Computed values

PBE gives Ru2CoNi3Al6 (Cmmm) a lattice parameter a of 4.166 Å, a b-axis lattice constant of 12.49 Å, a c lattice constant of 5.777 Å, a crystal density of 6.617 g/cm^3, a mean nearest-neighbour distance of 2.505 Å and a minimum interatomic distance of 2.482 Å. AM05 predicts that a sheet of Mo3Se2S4 has a calculated band gap Eg of 1.6 eV. PW91 predicts that phi-AgIn2 has a DOS within ~0.2 eV of EF of 0.398 states/eV per atom. LAK gives Ag3In (No. 187) (remark: doubtful) a DOS within ~0.4 eV of EF of 0.314 states/eV per atom. PET-OMAD-S (machine-learned potential) predicts that a neutral missing zinc atom (V_Zn) in Ag6ZnIn (No. 123) (pure-element reservoirs, 32-atom supercell) has a defect formation enthalpy ΔHf of 1.1 eV. PBEsol predicts that the (100) surface plane of La4N3H3 (No. 10) (film thickness 18.0 Å) has a surface energy γ of 0.7 J m-2. HSEsol predicts that stannic sulfide (No. 122) has a calculated band gap Eg of 2.6 eV. When SnS2 (2H polytype, hexagonal layered, P-3m1) is measured, the band gap is 2.25 eV (single crystal, 300 K, FTIR optical absorption). r²SCAN gives LaLuY2O6 (No. 8) a V/N of 14 A^3/atom. r²SCAN+SOC predicts that molybdenum substituting for niobium (Mo_Nb) in TaNbC2 (No. 12) (Mo doping level: 25%) has a DOS within ~0.4 eV of EF of 0.287 states/eV per atom. PBE+D3(BJ) gives a neutral missing selenium atom (V_Se) in Ga4TeSeS2 (No. 160) (pure-element reservoirs, 32-atom supercell) a defect formation enthalpy ΔHf of 2.9 eV. PBE+D3(BJ) predicts that a sheet of HfZrSe4 (No. 11) (2 ML) has a mean nearest-neighbour distance of 2.674 Å, a vertical distance between the top and bottom atoms of 9.266 Å and an average interlayer spacing of 6.077 Å. PBEsol gives TaVO5 (No. 10) (remark: doubtful: it relaxed to a cell whose proportions differ from the given one's by over 8%) an E_form of -2.5 eV per atom.